Calculated properties

## NaSrAlF6 (space group P312)
GGA-PBEsol results
volume per atom: 13.9 A^3/atom
experiment: NaSrAlF6 (Pna21): volume = 12.72 Å³/atom (diffraction)